Formula  Space group  Case  Theory  Remark  Result  lab value
VMo₂Si₃C₆  P3m1, #156  -  DFT-r2SCAN  -  crystallographic density Dx 4.900 g/cc; mean nearest-neighbour (NN) spacing 1.919 Å; lattice parameter a 3.126 Å; lattice constant c 15.98 Å; average distance from the V site to its 4 nearest neighbors 1.927 Å  -
Sr₂Ca₂AsBiO  I4mm, #107  +3% biaxial strain in the (110) plane  DFT-PBEsol  -  atomic volume 27.4 Å³/atom  -
Fe₄Pt₅Ni  P4/mmm, #123  -  DFT-r2SCAN  -  atomic volume 13.8 Å³/atom  -
Cr₅Re₂  I4/mmm, #139  -  WC  -  density of states within about 0.2 eV of the Fermi energy 0.950 states/eV per atom  -
MnB  Cmcm, #63  +1.6% biaxial strain in the (010) plane  DFT (LDA)  doubtful: the pseudopotential, basis or grid may have caused an error  largest local magnetic moment (spin contribution) 1.935 μB  -
Mg₂TeO₅  Cmcm, #63  -  PET-OMat-S (machine-learned potential)  -  atomic volume 12.6 Å³/atom  -
KMnF₂Cl₂  P4/mmm, #123  -  DFT-PBEsol  -  magnetic moment per atom 0.67 μB per atom  -
AuCl₃  P2₁/c, #14  at 4 GPa  r2SCAN+D3(BJ)  -  lattice parameter a 6.010 Å; length of lattice vector b 10.42 Å; lattice constant c 5.889 Å; crystallographic density Dx 5.756 g/cc; mean nearest-neighbour (NN) spacing 2.278 Å; shortest Au–neighbor distance in the first coordination shell 2.258 Å  AuCl3 (P21/c): a = 6.57, b = 11.04, c = 6.44 Å (X-ray cell quoted from Acta Cryst. 11, on the paper's own axes); AuCl3 (P21/c) at ambient pressure: density 4.67 g/cm³
YSn₃N₄  P6₃/mmc, #194  -  DFT-HSE06  -  lowest ω_opt(Γ) (< 0 if imaginary) -56.38 cm-1  -
Y6CdIn5  Cmmm  -  MACE-MPA-0 (machine-learned potential)  -  ΔEf -0.49 eV atom⁻¹  -
Sb2Te3  R-3m  -  SCAN  doubtful  density of states within about 0.2 eV of the Fermi energy 0.267 states/eV per atom  -
La₄PdIrSn₈  Cm, #8  -  DFT-r2SCAN  -  average distance from the Ir site to its 5 nearest neighbors 2.643 Å  -